Relaxed structures from a DFT study of interstitial Ar in BeO (P63mc)

They can include metastable forms and reference structures, such as a clean host or a free molecule. Learned potentials proposed many of the starting structures, and made any amorphous part.

A periodic cell (ArBe52O52, charge +2), relaxed in HSE06 with forces of up to 0.35 eV/Å left:
105
Lattice="6.7271 6.991 0 -2.6908 9.3213 0 4.0363 2.3303 8.741" pbc="T T T"
Ar 5.556 6.313 1.382
O 1.387 3.919 1.636
O 4.018 3.858 1.619
O -0.002 6.234 1.624
O 2.667 6.227 1.615
O -1.248 8.545 1.631
O 1.415 8.563 1.636
O 4.074 8.597 1.64
O 6.789 8.622 1.628
O 0.023 10.86 1.629
O 2.701 10.916 1.637
O 5.41 10.88 1.625
O 4.077 13.21 1.636
Be 2.675 3.045 2.174
Be 3.669 5.23 2.25
Be 1.291 5.466 2.168
Be 0.113 7.784 2.16
Be 2.737 7.779 2.178
Be -1.295 10.107 2.181
Be 1.378 10.11 2.171
Be 4.025 10.171 2.161
Be 6.788 10.177 2.158
Be 5.414 12.393 2.163
Be 2.697 12.454 2.179
Be 5.436 8.251 2.321
Be 4.476 14.555 2.325
O 4.603 5.758 3.395
O 2.634 2.998 3.846
O 1.226 5.456 3.819
O 2.734 7.745 3.824
O 0.063 7.777 3.81
O 8.103 7.76 3.841
O 5.484 7.911 3.841
O 1.371 10.099 3.837
O 4.051 10.11 3.807
O 6.737 10.138 3.803
O 5.355 12.436 3.813
O 2.675 12.456 3.824
O 4.209 14.768 3.846
O 3.491 5.132 3.911
Be 1.392 8.545 4.343
Be 2.726 10.882 4.339
Be 3.976 3.687 4.424
Be 1.311 3.902 4.351
Be 2.479 6.266 4.443
Be 5.65 6.371 4.375
Be 4.052 8.567 4.388
Be 6.806 8.631 4.381
Be 0.011 10.825 4.365
Be 5.387 10.894 4.358
Be 4.038 13.201 4.388
Be 6.674 13.219 4.367
Be 5.498 15.547 4.384
O 4.069 3.88 6.009
O 2.678 6.236 6.036
O 5.417 6.239 5.957
O 1.377 8.534 5.98
O 4.056 8.559 6.01
O 6.749 8.578 6.001
O 2.741 10.891 5.975
O 5.406 10.894 6.001
O 8.074 10.916 5.983
O 4.047 13.212 6.012
O 6.723 13.227 6.012
O 5.411 15.535 6.004
O 9.442 8.548 6.113
Be 2.692 3.228 6.484
Be 4.059 5.463 6.511
Be 8.01 7.729 6.494
Be 5.394 7.795 6.535
Be 1.474 10.051 6.464
Be 4.082 10.115 6.536
Be 6.742 10.131 6.541
Be 2.723 12.43 6.549
Be 4.059 14.751 6.541
Be 6.754 14.764 6.547
Be 2.716 7.779 6.552
Be 5.397 12.442 6.552
Be 8.058 12.458 6.561
Be 9.456 8.558 7.891
O 8.074 7.768 8.125
O 9.439 10.163 8.095
O 8.149 17.076 8.088
O 6.743 5.445 8.179
O 4.068 5.465 8.163
O 2.72 7.782 8.188
O 5.404 7.78 8.173
O 4.082 10.112 8.182
O 6.764 10.116 8.188
O 2.71 12.431 8.193
O 5.405 12.442 8.196
O 8.086 12.452 8.197
O 6.754 14.783 8.194
Be 4.075 3.925 8.68
Be 5.409 6.234 8.708
Be 4.061 8.561 8.709
Be 6.736 8.565 8.69
Be 2.749 10.88 8.689
Be 5.422 10.894 8.721
Be 8.093 10.907 8.699
Be 4.061 13.21 8.716
Be 6.742 13.227 8.724
Be 9.443 13.223 8.705
Be 5.396 15.534 8.691
Be 8.108 15.541 8.694

A periodic cell (ArBe52O52, charge +1, net moment 1 μB), relaxed in HSE06 with forces of up to 0.14 eV/Å left:
105
Lattice="6.7271 6.991 0 -2.6908 9.3213 0 4.0363 2.3303 8.741" pbc="T T T"
Ar 5.584 6.335 1.267
O 1.376 3.914 1.636
O 4.003 3.858 1.631
O -0.009 6.237 1.615
O 2.663 6.217 1.627
O -1.257 8.539 1.635
O 1.415 8.555 1.637
O 4.076 8.593 1.639
O 6.782 8.62 1.632
O 0.021 10.848 1.623
O 2.701 10.914 1.642
O 5.407 10.885 1.625
O 4.07 13.215 1.637
Be 2.678 3.043 2.181
Be 1.293 5.471 2.174
Be 0.104 7.781 2.166
Be 2.745 7.752 2.189
Be -1.299 10.104 2.185
Be 1.379 10.103 2.172
Be 4.028 10.166 2.166
Be 6.784 10.174 2.167
Be 5.407 12.402 2.167
Be 2.676 12.473 2.187
Be 5.429 8.211 2.333
Be 4.429 14.571 2.34
Be 3.67 5.232 2.419
O 4.785 5.839 3.221
O 2.626 2.925 3.832
O 1.154 5.487 3.804
O 2.741 7.748 3.83
O 8.098 7.744 3.844
O 0.068 7.788 3.813
O 1.38 10.084 3.837
O 4.05 10.117 3.81
O 6.751 10.154 3.808
O 5.337 12.431 3.816
O 2.674 12.45 3.826
O 5.495 7.962 3.868
O 4.26 14.743 3.878
O 3.315 5.034 3.951
Be 1.353 3.932 4.325
Be 5.634 6.359 4.325
Be 1.405 8.531 4.34
Be 2.724 10.89 4.335
Be 3.957 3.729 4.405
Be 2.499 6.229 4.427
Be 4.058 8.568 4.387
Be 6.817 8.648 4.386
Be 0.013 10.796 4.361
Be 5.396 10.896 4.354
Be 4.027 13.201 4.392
Be 6.647 13.233 4.369
Be 5.505 15.543 4.396
O 5.419 6.243 5.949
O 4.08 3.876 6.013
O 2.673 6.246 6.047
O 1.379 8.529 5.979
O 4.057 8.562 6.016
O 6.756 8.586 6.008
O 2.748 10.887 5.974
O 5.411 10.893 6.004
O 8.078 10.927 5.972
O 4.046 13.21 6.024
O 6.714 13.233 6.021
O 5.416 15.537 6.018
O 9.446 8.541 6.114
Be 2.698 3.238 6.463
Be 4.058 5.465 6.484
Be 8.008 7.729 6.499
Be 5.399 7.791 6.531
Be 1.48 10.045 6.452
Be 4.086 10.114 6.536
Be 6.753 10.135 6.541
Be 2.718 12.429 6.545
Be 4.052 14.757 6.537
Be 2.718 7.776 6.552
Be 5.395 12.442 6.555
Be 8.061 12.465 6.554
Be 6.753 14.767 6.556
Be 9.461 8.561 7.872
O 8.073 7.767 8.117
O 1.44 10.074 8.062
O 9.435 10.184 8.066
O 6.741 5.444 8.181
O 4.07 5.467 8.16
O 2.718 7.782 8.192
O 5.407 7.782 8.175
O 4.086 10.114 8.184
O 6.768 10.116 8.192
O 2.708 12.429 8.195
O 5.405 12.442 8.2
O 8.082 12.456 8.199
O 6.752 14.786 8.203
Be 4.071 3.93 8.676
Be 5.408 6.235 8.714
Be 4.063 8.559 8.71
Be 6.745 8.557 8.718
Be 2.75 10.877 8.691
Be 5.426 10.891 8.728
Be 8.095 10.91 8.698
Be 4.059 13.21 8.72
Be 6.74 13.231 8.733
Be 9.445 13.222 8.704
Be 5.389 15.544 8.723
Be 8.107 15.542 8.699

A periodic cell (ArBe52O52), relaxed in HSE06 with forces of up to 0.12 eV/Å left:
105
Lattice="6.7271 6.991 0 -2.6908 9.3213 0 4.0363 2.3303 8.741" pbc="T T T"
Be 0.017 6.221 0
Be 1.38 8.554 0.013
Be 0 10.866 0.005
Be 2.696 10.9 0.013
Be 5.395 10.882 0
Ar 5.435 6.217 0.724
O 1.36 3.891 1.647
O 0.014 6.222 1.642
O 5.391 10.885 1.643
O 4.045 3.928 1.663
O 2.739 6.209 1.656
O -1.362 8.529 1.669
O 1.376 8.549 1.655
O 4.081 8.538 1.66
O 6.706 8.531 1.665
O 0 10.871 1.656
O 2.697 10.897 1.654
O 4.049 13.25 1.66
Be 2.701 3.111 2.178
Be 1.361 5.454 2.174
Be 0.018 7.77 2.173
Be 2.734 7.763 2.186
Be -1.359 10.087 2.187
Be 1.358 10.105 2.177
Be 4.05 10.109 2.178
Be 6.736 10.106 2.17
Be 5.392 12.436 2.183
Be 2.705 12.467 2.179
Be 3.988 5.422 2.443
Be 5.383 7.839 2.448
Be 4.098 14.726 2.451
O 5.388 6.223 2.75
O 2.685 3.074 3.842
O 1.32 5.467 3.819
O 0.052 7.766 3.811
O 2.728 7.77 3.838
O 1.356 10.104 3.837
O 4.031 10.139 3.821
O 6.755 10.138 3.81
O 5.403 12.399 3.836
O 2.704 12.458 3.825
O 8.072 7.758 3.858
O 3.841 5.342 4.027
O 5.379 8.004 4.03
O 4.234 14.638 4.029
Be 1.341 3.925 4.32
Be 5.386 6.229 4.319
Be 1.378 8.52 4.32
Be -0.001 10.862 4.328
Be 2.717 10.914 4.32
Be 4.035 3.85 4.397
Be 2.633 6.223 4.437
Be 4.014 8.62 4.437
Be 6.745 8.63 4.401
Be 5.4 10.874 4.36
Be 4.085 13.15 4.439
Be 6.72 13.208 4.361
Be 5.462 15.502 4.402
O 1.366 8.495 5.949
O 2.756 10.898 5.949
O 4.098 3.89 6.006
O 5.403 6.235 6.03
O 9.433 8.55 6.047
O 6.723 8.601 6.008
O 5.404 10.881 6.023
O 8.051 10.935 5.951
O 6.723 13.217 6.024
O 5.417 15.505 6.009
O 2.678 6.23 6.074
O 4.008 8.576 6.074
O 4.051 13.17 6.075
Be 2.695 3.301 6.403
Be 7.935 7.69 6.421
Be 1.523 10.008 6.381
Be 4.064 5.462 6.543
Be 5.373 7.79 6.543
Be 4.042 14.74 6.543
Be 2.698 7.764 6.582
Be 4.072 10.12 6.569
Be 6.744 10.128 6.552
Be 2.711 12.418 6.565
Be 5.398 12.426 6.578
Be 8.058 12.462 6.568
Be 6.746 14.758 6.552
Be 9.436 8.554 7.656
O 1.526 10.008 7.934
O 7.945 7.695 7.972
O 9.414 10.282 7.953
O 6.729 5.417 8.21
O 4.059 5.455 8.208
O 2.709 7.761 8.223
O 5.381 7.78 8.206
O 4.082 10.117 8.219
O 6.761 10.109 8.204
O 2.681 12.411 8.216
O 5.399 12.435 8.223
O 8.062 12.459 8.216
O 6.743 14.787 8.207
Be 4.03 3.906 8.707
Be 5.395 6.224 8.736
Be 6.737 8.538 8.706
Be 2.716 10.853 8.714
Be 8.096 10.905 8.715
Be 5.368 15.546 8.708
Be 8.11 15.547 8.712

A periodic cell (ArBe52O52, charge -1, net moment 1 μB), relaxed in HSE06 with forces of up to 0.18 eV/Å left:
105
Lattice="6.7271 6.991 0 -2.6908 9.3213 0 4.0363 2.3303 8.741" pbc="T T T"
Be -0.005 1.539 0.002
Be -1.366 8.549 0.029
Be 1.352 8.527 0.037
Be 4.063 8.556 0.032
Be 0.004 10.852 0.007
Be 1.355 3.835 0.146
Be -0.042 6.235 0.17
Be 2.724 6.233 0.158
O 1.338 5.466 0.26
O 4.02 3.851 1.636
O 5.402 6.161 1.623
O 6.715 8.51 1.645
O -1.35 8.551 1.647
O 2.677 10.867 1.626
O 5.4 10.88 1.627
O 4.01 13.164 1.632
O 1.37 3.739 1.745
O 1.349 8.524 1.672
O 4.061 8.562 1.657
O 0.013 10.831 1.651
O -0.132 6.28 1.793
O 2.821 6.286 1.764
Be 1.352 5.442 1.979
Be 4.039 10.12 2.139
Be 2.707 3.047 2.229
Be 4.057 5.402 2.198
Be 5.387 7.704 2.177
Be -0.022 7.788 2.249
Be 2.724 7.791 2.234
Be -1.352 10.084 2.186
Be 1.349 10.075 2.192
Be 6.728 10.068 2.179
Be 2.673 12.415 2.179
Be 5.345 12.412 2.238
Be 4.058 14.716 2.155
O 3.986 10.156 3.741
O 1.356 5.445 3.82
O 3.993 5.358 3.787
O 5.386 7.614 3.786
O 8.071 7.742 3.814
O 2.692 7.784 3.844
O 1.337 10.087 3.842
O 6.761 10.132 3.769
O 2.68 12.419 3.833
O 4.109 14.674 3.755
O 2.696 3.062 3.86
O 0.005 7.773 3.876
O 5.381 12.37 3.871
Be 1.366 3.91 4.33
Be 5.395 6.029 4.29
Be 2.701 6.21 4.324
Be 4.056 8.607 4.309
Be 6.712 8.585 4.308
Be 5.382 10.781 4.317
Be 6.743 13.174 4.348
Be 4.026 3.851 4.393
Be 1.348 8.538 4.39
Be -0.02 10.845 4.383
Be 2.667 10.881 4.357
Be 4.049 13.154 4.389
Be 5.363 15.515 4.358
O 5.405 5.508 5.733
Be 5.383 9.126 5.814
O 3.755 8.836 5.91
O 7.003 8.81 5.911
O 3.948 3.759 6.043
O 2.755 6.252 6.006
O 1.289 8.533 6.037
O 2.61 10.944 6.029
O 8.141 10.975 6.029
O 4.133 13.026 6.045
O 6.745 13.184 6.029
O 5.326 15.514 6.013
O 6.729 17.815 6.036
O 5.405 10.766 6.079
Be 4.05 5.306 6.491
Be 2.678 7.816 6.538
Be 8.063 7.771 6.547
Be 8.137 12.489 6.546
Be 4.037 14.591 6.503
Be 6.691 14.748 6.543
Be 2.666 3.053 6.565
Be 1.316 10.085 6.56
Be 3.846 10.207 6.646
Be 6.925 10.198 6.636
Be 2.664 12.443 6.556
Be 5.443 12.367 6.583
Ar 5.367 7.421 6.813
O 4.058 5.417 8.206
O 6.712 5.401 8.203
O 2.717 7.779 8.208
O 8.034 7.753 8.212
O 6.753 10.099 8.247
O 9.404 10.071 8.22
O 2.687 12.419 8.215
O 5.403 12.395 8.223
O 8.096 12.44 8.208
O 6.713 14.746 8.194
O 8.069 17.071 8.211
O 4.021 10.099 8.25
Be 9.404 8.512 8.74
Be 6.733 13.2 8.735
Be 9.453 13.211 8.725
Be 5.355 15.511 8.73
Be 8.067 15.511 8.734

A periodic cell (ArBe52O52, charge -2), relaxed in HSE06 with forces of up to 0.17 eV/Å left:
105
Lattice="6.7271 6.991 0 -2.6908 9.3213 0 4.0363 2.3303 8.741" pbc="T T T"
Be -1.368 8.555 0.041
Be 4.066 8.559 0.036
Be 0.001 10.858 0.011
Be 1.358 3.848 0.124
Be 1.354 8.537 0.051
O 1.338 5.479 0.224
Be -0.046 6.24 0.17
Be 2.726 6.241 0.152
O 4.022 3.847 1.629
O 5.405 6.138 1.597
O 6.719 8.509 1.628
O 4.067 8.56 1.649
O 2.669 10.871 1.613
O 5.404 10.873 1.618
O 4.015 13.155 1.63
O 1.382 3.75 1.717
O -1.354 8.548 1.652
O 1.352 8.525 1.684
O 0.009 10.832 1.652
O -0.126 6.272 1.79
O 2.821 6.285 1.758
Be 1.356 5.447 1.977
Be 4.03 10.12 2.129
Be 2.706 3.047 2.224
Be 4.056 5.398 2.191
Be 5.393 7.681 2.158
Be -1.361 10.084 2.216
Be 1.344 10.075 2.198
Be 6.744 10.068 2.164
Be 2.676 12.411 2.178
Be 4.061 14.705 2.156
Be -0.021 7.783 2.258
Be 2.739 7.793 2.262
Be 5.354 12.393 2.265
O 5.392 7.527 3.718
O 3.931 10.174 3.7
O 6.817 10.15 3.727
O 3.987 5.342 3.777
O 1.364 5.448 3.814
O 8.081 7.725 3.817
O 1.329 10.087 3.841
O 2.675 12.422 3.828
O 4.117 14.65 3.751
O 2.702 3.059 3.853
O 0.009 7.763 3.877
O 2.698 7.782 3.855
O 5.386 12.357 3.876
Be 1.373 3.913 4.319
Be 5.4 6.005 4.266
Be 2.707 6.228 4.317
Be 2.657 10.881 4.348
Be 6.731 13.155 4.341
Be 5.363 15.525 4.349
Be 4.025 3.846 4.387
Be 1.364 8.53 4.383
Be 4.231 8.688 4.368
Be 6.491 8.678 4.372
Be 5.381 10.543 4.361
Be -0.046 10.833 4.376
Be 4.073 13.127 4.381
O 5.401 5.498 5.722
Be 5.373 9.174 5.845
O 3.943 3.763 6.041
O 2.753 6.257 6.007
O 1.277 8.534 6.036
O 7.031 8.836 5.963
O 3.72 8.86 5.973
O 2.608 10.96 6.029
O 8.144 10.986 6.028
O 4.135 13.03 6.047
O 6.745 13.187 6.032
O 5.324 15.516 6.012
O 6.737 17.817 6.036
O 5.407 10.79 6.165
Be 4.045 5.311 6.48
Be 2.671 7.828 6.538
Be 8.063 7.784 6.539
Be 2.665 12.452 6.548
Be 8.137 12.494 6.541
Be 4.039 14.591 6.488
Be 6.685 14.75 6.533
Be 2.66 3.054 6.558
Be 1.322 10.087 6.55
Be 5.442 12.364 6.586
Be 3.839 10.225 6.675
Be 6.928 10.214 6.66
Ar 5.365 7.409 6.774
O 4.058 5.421 8.197
O 6.711 5.405 8.195
O 2.711 7.777 8.215
O 8.037 7.751 8.212
O 9.406 10.072 8.216
O 2.688 12.423 8.211
O 5.398 12.409 8.235
O 8.095 12.444 8.207
O 6.712 14.751 8.19
O 8.075 17.071 8.205
O 4.015 10.112 8.28
O 6.759 10.11 8.272
Be 4.035 3.872 8.738
Be 9.407 8.505 8.728
Be 6.729 13.206 8.732
Be 9.451 13.213 8.725
Be 5.355 15.513 8.725
Be 8.069 15.51 8.736

A periodic cell (ArBe52O52, charge -3, net moment 1 μB), relaxed in HSE06:
105
Lattice="6.7271 6.991 0 -2.6908 9.3213 0 4.0363 2.3303 8.741" pbc="T T T"
Be -0.025 6.28 0.013
Be 4.029 8.533 0.043
Be -1.35 8.56 0.008
Be -0.003 10.89 0.037
Be 2.674 10.888 0.038
Be 4.02 13.253 0.022
Be 0.018 1.554 0.077
O 5.428 6.177 1.488
O 2.489 6.303 1.462
O 1.349 13.176 1.54
O 1.365 3.885 1.581
O -0.086 6.292 1.601
O 4.043 8.533 1.627
O -1.369 8.568 1.643
O 1.27 8.62 1.582
O 6.81 8.588 1.641
O 5.383 10.899 1.641
O 0.006 10.915 1.666
O 2.679 10.9 1.671
O 3.994 13.232 1.654
Be 3.921 5.484 1.87
Be 1.237 5.409 2.105
Be 6.707 10.079 2.141
Be 2.688 3.191 2.189
Be -0.025 7.81 2.151
Be 2.665 7.862 2.152
Be -1.382 10.148 2.175
Be 1.324 10.144 2.2
Be 4.073 10.103 2.168
Be 5.348 12.433 2.158
Be 2.654 12.468 2.181
Be 4.002 14.795 2.165
Be 4.829 7.316 2.475
O 0.779 5.158 3.562
Be 3.661 5.87 3.592
O 2.659 8.455 3.598
O -0.006 7.814 3.803
O 8.05 7.783 3.849
O 6.658 10.015 3.842
O 4.091 10.243 3.838
O 2.634 12.451 3.83
O 5.213 12.512 3.836
O 4.051 14.821 3.837
O 2.625 3.152 3.864
O 1.236 10.27 3.854
O 5.374 7.794 3.953
Be 1.227 3.879 4.299
Be 1.323 8.726 4.313
Be 4.012 8.689 4.336
Be 2.685 10.915 4.338
Be 5.394 10.948 4.334
Be 6.591 13.181 4.283
Be 5.4 15.562 4.35
Be 6.698 8.55 4.362
Be -0.081 10.949 4.384
Be 3.935 13.269 4.375
Be 4.019 3.813 4.506
Be 5.524 6.281 4.583
Ar 2.225 6.49 4.57
O 4.355 5.295 4.745
O 9.373 8.54 6.035
O 1.357 8.577 6.005
O 4.019 8.574 6.018
O 6.738 8.611 6.037
O 2.703 10.868 6.002
O 5.378 10.925 6.009
O 8.066 10.927 6.008
O 4 13.236 6.036
O 6.719 13.219 6.008
O 5.427 15.541 6.012
O 4.009 3.68 6.176
O 5.586 6.353 6.207
Be 4.118 5.393 6.446
Be 8.049 7.777 6.545
Be 1.34 10.119 6.532
Be 4.036 10.122 6.533
Be 6.729 10.159 6.529
Be 5.369 12.469 6.547
Be 6.761 14.769 6.529
Be 5.391 7.844 6.586
Be 9.372 10.083 6.606
Be 2.688 12.392 6.617
Be 4.1 14.779 6.611
O 2.74 6.21 6.726
Be 2.709 7.817 6.666
Be 8.059 12.421 6.675
O 6.778 5.425 8.213
O 5.317 7.807 8.187
O 8.037 7.777 8.174
O 4.034 10.143 8.172
O 6.699 10.14 8.155
O 9.381 10.114 8.214
O 2.726 12.405 8.237
O 5.369 12.469 8.193
O 6.754 14.768 8.178
O 8.072 17.12 8.16
O 4.162 5.363 8.263
O 2.671 7.91 8.277
O 7.974 12.388 8.296
Be 9.47 13.192 8.436
Be 5.401 6.201 8.723
Be 6.636 8.597 8.658
Be 9.426 8.58 8.678
Be 5.362 10.92 8.715
Be 5.399 15.525 8.696

A periodic cell (ArBe52O52, charge -4), relaxed in HSE06 with forces of up to 0.16 eV/Å left:
105
Lattice="6.7271 6.991 0 -2.6908 9.3213 0 4.0363 2.3303 8.741" pbc="T T T"
Be -0.024 6.28 0.014
Be -1.349 8.557 0.021
Be 1.33 8.577 0.011
Be 0 10.872 0.037
Be 2.68 10.869 0.031
Be 4.026 13.25 0.011
Be 0.009 1.552 0.068
Be 4.024 8.525 0.073
O 5.41 6.122 1.533
O 2.504 6.214 1.49
O 1.352 13.075 1.45
O 1.357 3.867 1.578
O -0.086 6.285 1.601
O 4.071 8.545 1.649
O 1.253 8.604 1.593
O 6.809 8.57 1.648
O 4.002 13.219 1.634
O -1.378 8.552 1.655
O 0 10.886 1.659
O 2.688 10.867 1.657
O 5.378 10.901 1.672
Be 3.906 5.323 1.942
Be 1.228 5.387 2.102
Be 6.697 10.065 2.139
Be 2.673 12.428 2.127
Be 2.664 3.145 2.15
Be -0.01 7.808 2.154
Be -1.383 10.133 2.184
Be 1.331 10.102 2.198
Be 4.071 10.097 2.184
Be 5.348 12.429 2.163
Be 3.999 14.778 2.177
Be 2.874 7.685 2.316
Be 4.853 7.327 2.502
O 0.758 5.158 3.557
Be 3.7 5.967 3.576
O 2.644 8.499 3.641
O 2.588 3.149 3.82
O -0.012 7.818 3.812
O 6.653 10.025 3.85
O 2.615 12.488 3.752
O 5.201 12.527 3.841
O 4.044 14.831 3.846
Be 3.949 4.11 3.888
O 8.062 7.791 3.863
O 1.229 10.295 3.854
O 4.079 10.268 3.852
O 5.415 7.83 3.982
Be 1.224 3.882 4.292
Be 4.014 8.701 4.347
Be 1.315 8.752 4.322
Be 2.653 10.968 4.334
Be 5.388 10.959 4.337
Be 6.581 13.189 4.283
Be 6.722 8.569 4.381
Be -0.066 10.987 4.389
Be 3.901 13.28 4.367
Be 5.397 15.569 4.352
Be 5.516 6.309 4.61
Ar 2.21 6.486 4.551
O 4.351 5.312 4.781
O 1.357 8.592 6.009
O 4.024 8.588 6.031
O 9.382 8.563 6.038
O 2.693 10.896 6.003
O 5.381 10.929 6.018
O 8.065 10.932 6.012
O 3.997 13.241 6.029
O 6.715 13.219 6.003
O 5.434 15.548 6.013
O 6.754 8.628 6.052
O 5.603 6.379 6.216
O 4.012 3.75 6.343
Be 4.092 5.345 6.394
Be 8.062 7.792 6.549
Be 1.338 10.143 6.536
Be 4.028 10.141 6.535
Be 5.36 12.471 6.545
Be 6.769 14.77 6.515
Be 2.672 3.12 6.624
Be 5.401 7.858 6.595
Be 6.738 10.166 6.552
Be 2.66 12.426 6.626
Be 4.091 14.779 6.599
O 2.735 6.219 6.719
Be 2.713 7.823 6.658
Be 8.063 12.419 6.668
O 6.761 5.406 8.194
O 5.32 7.812 8.196
O 8.04 7.758 8.171
O 4.031 10.14 8.175
O 6.699 10.126 8.184
O 5.376 12.46 8.191
O 6.77 14.751 8.152
O 8.067 17.12 8.17
O 4.135 5.387 8.316
O 2.675 7.908 8.27
O 9.352 10.086 8.258
O 2.741 12.395 8.266
O 7.979 12.377 8.289
Be 2.745 6.197 8.409
Be 5.397 15.496 8.641
Be 5.388 6.2 8.719
Be 6.649 8.577 8.687
Be 9.409 8.562 8.718

A periodic cell (ArBe52O52, charge +4), relaxed in HSE06 with forces of up to 0.15 eV/Å left:
105
Lattice="6.7271 6.991 0 -2.6908 9.3213 0 4.0363 2.3303 8.741" pbc="T T T"
Ar 5.507 6.3 1.45
O 1.402 3.917 1.625
O 0.034 6.226 1.643
O 2.707 6.232 1.609
O -1.267 8.534 1.629
O 1.415 8.553 1.637
O 4.071 8.594 1.64
O 6.781 8.61 1.623
O 0.014 10.842 1.615
O 2.704 10.895 1.631
O 5.42 10.876 1.629
O 1.342 13.125 1.588
O 4.083 13.194 1.641
Be 3.787 5.23 1.906
Be 2.666 3.021 2.136
Be 1.346 5.458 2.129
Be 0.113 7.781 2.148
Be 6.799 10.178 2.145
Be 2.725 12.408 2.149
Be 2.736 7.806 2.177
Be -1.306 10.097 2.165
Be 1.372 10.102 2.151
Be 4.03 10.17 2.151
Be 5.441 12.385 2.153
Be 5.43 8.304 2.328
Be 4.49 14.528 2.315
O 4.422 5.611 3.48
O 2.644 2.972 3.814
O 1.417 5.452 3.81
O 8.077 7.742 3.832
O 0.042 7.768 3.812
O 2.729 7.777 3.843
O 5.45 7.889 3.833
O 1.364 10.105 3.83
O 4.069 10.112 3.804
O 6.756 10.145 3.799
O 2.695 12.419 3.804
O 5.399 12.447 3.809
O 4.1 14.759 3.821
O 3.555 5.135 4.245
Be 1.367 8.585 4.348
Be -0.014 10.787 4.346
Be 2.747 10.843 4.335
Be 3.997 3.445 4.405
Be 1.344 3.87 4.352
Be 5.668 6.439 4.417
Be 4.047 8.599 4.407
Be 6.798 8.636 4.377
Be 5.404 10.895 4.359
Be 4.04 13.178 4.389
Be 6.661 13.25 4.388
Be 5.468 15.549 4.384
Be 2.404 6.45 4.597
O 4.046 3.92 5.95
O 5.396 6.259 5.958
O 1.369 8.557 5.979
O 4.048 8.576 6.02
O 6.741 8.583 5.994
O 2.734 10.901 5.97
O 5.406 10.899 5.995
O 8.074 10.929 5.973
O 4.051 13.214 5.998
O 6.737 13.23 5.996
O 5.395 15.534 5.991
O 2.651 6.297 6.12
O 9.433 8.564 6.103
Be 2.648 3.225 6.487
Be 7.997 7.732 6.486
Be 1.467 10.067 6.475
Be 4.088 10.124 6.548
Be 6.735 10.141 6.535
Be 5.406 12.438 6.547
Be 4.049 14.751 6.535
Be 6.758 14.773 6.54
Be 4.045 5.536 6.566
Be 2.708 7.838 6.612
Be 5.386 7.823 6.55
Be 2.782 12.414 6.552
Be 8.047 12.463 6.597
Be 9.456 8.559 7.882
O 8.077 7.761 8.13
O 9.447 10.16 8.094
O 8.132 17.087 8.106
O 6.738 5.437 8.159
O 4.069 5.469 8.172
O 2.72 7.802 8.224
O 5.407 7.788 8.179
O 4.079 10.121 8.188
O 6.766 10.123 8.178
O 2.705 12.437 8.168
O 5.406 12.445 8.181
O 8.083 12.449 8.209
O 6.761 14.772 8.175
Be 6.733 8.585 8.635
Be 5.401 15.493 8.631
Be 4.076 3.925 8.683
Be 5.415 6.236 8.7
Be 4.066 8.573 8.719
Be 2.74 10.88 8.686
Be 5.418 10.901 8.715
Be 8.09 10.913 8.702
Be 4.063 13.204 8.705
Be 6.739 13.219 8.721
Be 9.437 13.23 8.716
Be 8.101 15.545 8.7

A periodic cell (ArBe52O52, charge +4, net moment 2 μB), relaxed in HSE06 with forces of up to 0.17 eV/Å left:
105
Lattice="6.7271 6.991 0 -2.6908 9.3213 0 4.0363 2.3303 8.741" pbc="T T T"
Be 3.735 5.274 1.168
Ar 5.554 6.311 1.499
O 1.404 3.929 1.629
O 0.014 6.236 1.632
O 2.66 6.263 1.554
O 1.406 8.578 1.635
O 4.07 8.599 1.644
O 6.787 8.617 1.644
O 0.021 10.878 1.646
O 2.707 10.911 1.637
O 5.421 10.874 1.632
O 1.353 13.169 1.562
O 4.087 13.2 1.644
O -1.255 8.546 1.65
Be 2.695 3.081 2.159
Be 1.332 5.469 2.155
Be 0.116 7.788 2.157
Be 2.727 7.811 2.16
Be -1.294 10.115 2.183
Be 1.374 10.123 2.163
Be 4.029 10.176 2.159
Be 6.805 10.182 2.156
Be 2.719 12.439 2.158
Be 5.436 12.383 2.16
Be 5.43 8.306 2.336
Be 4.519 14.522 2.34
O 4.484 5.71 3.481
O 2.684 3.044 3.848
O 1.298 5.47 3.811
O 0.055 7.776 3.82
O 2.719 7.771 3.82
O 5.461 7.872 3.849
O 1.366 10.124 3.845
O 4.063 10.103 3.808
O 6.755 10.14 3.812
O 2.7 12.442 3.817
O 5.372 12.438 3.811
O 8.096 7.765 3.861
O 4.159 14.763 3.853
O 3.597 5.189 4.075
Be 1.368 8.591 4.342
Be 2.75 10.854 4.35
Be 1.332 3.912 4.359
Be 4.037 8.584 4.401
Be 6.812 8.648 4.395
Be 0.001 10.825 4.351
Be 5.395 10.894 4.36
Be 4.053 13.173 4.407
Be 6.671 13.211 4.359
Be 5.506 15.545 4.397
Be 4.045 3.479 4.503
Be 2.322 6.43 4.517
Be 5.788 6.448 4.474
O 4.065 3.866 6.021
O 2.68 6.244 6.036
O 5.413 6.236 5.973
O 1.38 8.536 5.977
O 4.048 8.565 6.01
O 6.741 8.569 6.024
O 2.731 10.888 5.986
O 5.402 10.893 5.994
O 8.082 10.916 5.983
O 4.045 13.199 6.016
O 6.734 13.215 5.994
O 5.402 15.534 6.025
O 9.412 8.537 6.168
Be 2.674 3.224 6.521
Be 4.057 5.46 6.55
Be 8.001 7.725 6.488
Be 5.367 7.804 6.545
Be 1.472 10.044 6.491
Be 4.08 10.12 6.548
Be 6.736 10.153 6.527
Be 4.052 14.724 6.547
Be 6.772 14.746 6.527
Be 2.722 7.8 6.578
Be 2.737 12.414 6.582
Be 5.4 12.435 6.553
Be 8.052 12.444 6.579
Be 9.468 8.559 7.914
O 9.431 10.141 8.133
O 8.129 17.072 8.123
O 6.722 5.414 8.167
O 4.064 5.453 8.171
O 2.712 7.779 8.198
O 5.37 7.782 8.164
O 4.071 10.115 8.191
O 6.743 10.159 8.165
O 2.703 12.42 8.21
O 8.095 12.442 8.201
O 5.398 12.454 8.195
O 6.781 14.745 8.164
O 8.046 7.747 8.278
Be 6.588 8.675 8.616
Be 5.415 15.347 8.617
Be 4.071 3.913 8.703
Be 5.394 6.226 8.708
Be 4.032 8.566 8.721
Be 2.74 10.875 8.71
Be 5.395 10.924 8.719
Be 8.093 10.911 8.709
Be 4.045 13.187 8.734
Be 6.755 13.197 8.725
Be 9.443 13.218 8.717
Be 8.11 15.532 8.707
